{"formula": "titanite-type CaAlSiO4F", "xc": "PBE0", "volume [Å³/atom]": 10.8, "measured": "volume = 10.76 Å³/atom (diffraction)"}
{"formula": "trigonal CaIr2O6", "sg": "P-31m", "xc": "MACE-MPA-0 (machine-learned potential)", "volume [Å³/atom]": 13.6}
{"formula": "VSnS2Se2", "sg": "P2/m", "xc": "r2SCAN+D3(BJ)", "volume [Å³/atom]": 21.9}
{"formula": "orthorhombic CdHg2S2Se", "sg": "Cmc2_1", "xc": "Stillinger-Weber (force field)", "volume [Å³/atom]": 26.0}
{"formula": "monoclinic ordered Sr0.2Ca0.8S", "sg": "C2/m", "xc": "r²SCAN", "volume [Å³/atom]": 24.0}
{"formula": "cubic Zn2Si", "sg": "Fm-3m", "xc": "WC", "volume [Å³/atom]": 16.5}
{"formula": "ZnLuGaSeTe3", "sg": "P1", "xc": "r²SCAN", "volume [Å³/atom]": 32.4}
{"formula": "scheelite-type YAsO4", "sg": "I4_1/a", "xc": "HSE06", "volume [Å³/atom]": 11.6, "measured": "YAsO4 (I41/amd): volume = 12.40 Å³/atom (diffraction)"}